DFT results

- layered perovskite O$_{4}$Sr$_{2}$V: optB86b-vdW theoretical band-gap energy 0.00 eV [experiment: O4Sr2V (I4/mmm): band gap = 0.2 eV (film, optical conductivity)]
- MgO$_{3}$Zn$_{2}$ in P$\bar{3}$m1: DFT (PBEsol) average volume per atom 9.6 Å^3/atom
- In$_{4}$NP$_{3}$ in P$\bar{4}$3m: DFT (PBE) average volume per atom 23.5 Å^3/atom
- wurtzite SZn, -1.5% biaxial strain in the (0001) plane: HSE06@PBE theoretical band-gap energy 3.24 eV [experiment: unstrained SZn (2H, P63mc): band gap = 3.91 eV (2 K, gap at Gamma)]
- AlCu$_{3}$In$_{2}$O$_{6}$ in C2/m, at 6 GPa: DFT (PBE) (remark: doubtful) hole effective mass m$_{h}$* harmonically averaged over directions 3.476 m₀
- NiPt in P$\bar{6}$m2, +1.2% uniaxial strain along [0001]: DFT-LDA near-Fermi-level density of states (DOS, window half-width ≈ 0.2 eV) 1.736 states/eV per atom, mean Fermi speed 2.444 10⁵ m/s, spin polarization around the Fermi energy -71.94 %, maximum local spin moment 0.759 μ_B, uniaxial stress σ (positive in tension) 3.320 GPa [experiment: unstrained Ni0.5Pt0.5 (alloy, Fm-3m): ordered moment = 0.28 μB (for Ni, magnetic diffuse neutron scattering)]
- MoSSe in P$\bar{6}$m2: DFT-LDA lowest Γ-point phonon frequency excluding acoustic modes (imaginary reported as negative) 32.35 cm-1
- lonsdaleite Si, -2.25% biaxial strain in the (0001) plane: modified Tersoff (force field) lowest Γ-point phonon frequency excluding acoustic modes (imaginary reported as negative) 188.8 cm-1
- delta2-MoN, at 2.5 GPa: PET-OMat-S (machine-learned potential) (remark: without LO-TO splitting) ω$_{max}$(Γ) 561 cm-1
- Bi$_{2}$Pd in I4/mmm, -1.2% uniaxial strain along [110]: DFT-LDA near-Fermi-level density of states (DOS, window half-width ≈ 0.2 eV) 0.394 states/eV per atom, mean Fermi speed 9.162 10⁵ m/s, E(ε) − E(0) 0.770 meV atom⁻¹, uniaxial stress σ (positive in tension) -0.758 GPa
- cubic perovskite AlO$_{3}$Y: RPBE theoretical band-gap energy 2.90 eV
- B2 CoGa in Pm$\bar{3}$m, -4.5% biaxial strain in the (001) plane: r2SCAN meta-GGA near-Fermi-level density of states (DOS, window half-width ≈ 0.2 eV) 0.480 states/eV per atom, mean Fermi speed 4.154 10⁵ m/s, E(ε) − E(0) 23.38 meV atom⁻¹, ⟨σ$_{∥}$⟩ (tension positive) -6.891 GPa
- GaInSe$_{2}$, two-dimensional crystal: DFT (PBE) (remark: doubtful) hole effective mass m$_{h}$* harmonically averaged over directions 3.080 m₀
- MoS2, sheet, +1% biaxial strain in its plane: DFT (PBE) valence band maximum below the vacuum level 5.85 eV
- cubic BN, +3% biaxial strain in the (111) plane: GFN1-xTB (tight binding) average volume per atom 6.2 Å^3/atom [experiment: unstrained BN (F-43m): volume = 5.91 Å³/atom (diffraction)]
- KCaLuH6 in P-6m2: DFT (PBEsol) average volume per atom 11.4 Å^3/atom
- V3W4N7 in P3m1, +1.6% uniaxial strain along [0001]: DFT (PBEsol) average volume per atom 9.5 Å^3/atom
- Te$_{4}$TiW in Cm: r2SCAN meta-GGA theoretical band-gap energy 0.00 eV
- B1 MgS: HSE06 hybrid DFT theoretical band-gap energy 3.77 eV
- vysotskite (PdS): MACE-MPA-0 (machine-learned potential) bulk elastic modulus 114 GPa
- MoSeTe in P6$_{3}$mc: PET-OMat-S+D3(BJ) (machine-learned potential) average volume per atom 21.8 Å^3/atom
- CdS$_{4}$Sc$_{2}$ in I$\bar{4}$: WC ΔH$_{f}$ -1.39 eV/atom
- B2 YZn in Pm$\bar{3}$m: r2SCAN meta-GGA average volume per atom 22.6 Å^3/atom [experiment: volume = 22.56 Å³/atom (diffraction)]
- HfMoN$_{4}$Ti$_{2}$ in P3m1, at 4.5 GPa: DFT (PBE) lattice constant a 2.955 Å, cell parameter along the c axis 10.67 Å, crystal density 8.770 g/cm3, mean distance to the closest neighbouring atom 2.140 Å